Simulation summary

When Ti<sub>2</sub>Co (space group #227) is calculated with r²SCAN, the formation energy is -0.21 eV per atom.
We ran PBE0 on Ca<sub>3</sub>Al<sub>2</sub>O<sub>6</sub> (space group #139) (remark: without LO-TO splitting) and found that its highest zone-center phonon frequency is 785 cm⁻¹.
We ran r²SCAN on SrPt(BO<sub>3</sub>)<sub>2</sub> (space group #148) and found that its volume is 11.5 Å³ per atom.
When AuScO2 (space group P63/mmc) is calculated with Boltzmann equation in r2SCAN, the share of the lattice thermal conductivity that is tunnelling between modes at 300 K by the Boltzmann equation in r2SCAN is 1.03 %, the ratio of the best direction's lattice thermal conductivity to the worst's at 300 K by the Boltzmann equation in r2SCAN is 1.63, the lattice thermal conductivity in its worst direction at 300 K by the Boltzmann equation in r2SCAN is 15.30 W/(m K), the mean width of the phonons, as a share of their frequency, in r2SCAN at 300 K is 1.5 % and the mean lattice thermal conductivity at 300 K by the Boltzmann equation in r2SCAN is 18.52 W/(m K).
When Li<sub>2</sub>HfN<sub>2</sub> (space group #164) is calculated with r²SCAN, the shear modulus is 129 GPa and the Young's modulus is 299 GPa.
We ran Boltzmann equation in r2SCAN on La<sub>3</sub>AgO (space group #63) and found that its share of the lattice thermal conductivity that is tunnelling between modes at 300 K by the Boltzmann equation in r2SCAN is 9.10 % and its mean width of the phonons, as a share of their frequency, at 300 K by the Boltzmann equation in r2SCAN is 4.82 %.
We ran r2SCAN+rVV10 on Ti<sub>2</sub>Sn<sub>3</sub>O<sub>10</sub> (space group #35) and found that its shear modulus is 105 GPa and its Young's modulus is 272 GPa.
When the (110) surface plane of Y<sub>3</sub>Ga<sub>5</sub>O<sub>12</sub> garnet is calculated with r²SCAN, the ionization potential is 5.93 eV.
When Ga<sub>2</sub>TeS (space group #156) is calculated with r2SCAN with independent particles and HSE06's gap, at 589 nm, the birefringence at 589 nm, if that lies below the direct gap is 0.114 and the refractive index at 589 nm, if that lies below the direct gap is 3.08.
When ZrNbSi (space group #62) is calculated with r²SCAN, the plasma energy in r2SCAN is 3.03 eV, the resistivity at 300 K of a square wire 8 nm wide in r2SCAN is 38.9 μΩ cm, the phonon-limited resistivity at 77 K by Ziman's formula in r2SCAN is 4.26 μΩ cm, the Drude lifetime of the electrons at 300 K in r2SCAN is 14.0 fs, the rise of the phonon-limited resistivity with temperature at 300 K in r2SCAN is 0.388 % per K and the ratio of the highest to the lowest resistivity by direction in r2SCAN is 2.27.
We ran r2SCAN+rVV10 on Cs<sub>2</sub>NaNbSe<sub>4</sub> (space group #70) and found that its volume is 37.4 Å³ per atom.
When beta-white P is calculated with r2SCAN+rVV10, the net magnetic moment is 0.00 μB per atom.
We ran isotropic Eliashberg theory in r2SCAN on MnP-type NiSi and found that its superconducting temperature by isotropic Eliashberg theory is 0.0 K.
When PbMg(CO<sub>3</sub>)<sub>2</sub> (space group #148) is calculated with r2SCAN+rVV10, the computed band gap is 4.81 eV.
When Cr<sub>4</sub>ZnGaC<sub>2</sub> (space group #187) is calculated with r²SCAN, the formation energy is -0.04 eV per atom.
We ran r²SCAN on rhombohedral DyOF and found that its formation energy is -4.26 eV per atom.
We ran GGA-PBEsol on Ca<sub>3</sub>Re<sub>4</sub>Ge<sub>4</sub> (space group #217) and found that its volume is 20.7 Å³ per atom.
We ran r2SCAN, with independent particles on Tc<sub>2</sub>N (space group #194) and found that its film's extinction coefficient k at 365 nm is 3.79 and its film's refractive index n at 365 nm is 3.60.
We ran r²SCAN on Ta<sub>3</sub>Be<sub>2</sub> (space group #127) and found that its bulk modulus is 195 GPa.
We ran G₀W₀@r2SCAN on RuB<sub>2</sub> (space group #191) and found that its lifetime of electrons at 2 eV by G0W0 is 3.04 fs, its inelastic mean free path of electrons at 2 eV by G0W0 is 1.5 nm, its inelastic mean free path of electrons at 5 eV by G0W0 is 1.4 nm, its lifetime of holes at 2 eV by G0W0 is 2.0 fs and its inelastic mean free path of holes at 2 eV by G0W0 is 1.1 nm.
When chalcopyrite MgGeP<sub>2</sub> (carriers: holes) is calculated with PBEsol, with the gap widened to HSE06's, the electronic permittivity with the gap widened to HSE06's is 8.4 and the static permittivity with the gap widened to HSE06's is 10.8.
When the (211) surface plane of Cs<sub>2</sub>HgAsBr<sub>6</sub> (space group #225) is calculated with r2SCAN+rVV10, the surface energy is 0.18 J/m².
We ran HSE06 on CdZn<sub>3</sub>S<sub>4</sub> (space group #156) and found that its computed least direct gap is 2.74 eV. Experiment gives Cd0.25Zn0.75S (alloy, P63mc) a band gap of 3.2 eV (film, optical absorption).
We ran Boltzmann equation in r2SCAN on CaHf(BO<sub>3</sub>)<sub>2</sub> (space group #148) and found that its share of the lattice thermal conductivity that is tunnelling between modes at 300 K by the Boltzmann equation in r2SCAN is 3.57 %, its ratio of the best direction's lattice thermal conductivity to the worst's at 300 K by the Boltzmann equation in r2SCAN is 1.61, its lattice thermal conductivity in its worst direction at 300 K by the Boltzmann equation in r2SCAN is 4.83 W/(m K), its mean width of the phonons, as a share of their frequency, at 300 K by the Boltzmann equation in r2SCAN is 1.62 % and its mean lattice thermal conductivity in r2SCAN at 300 K is 6.79 W/(m K).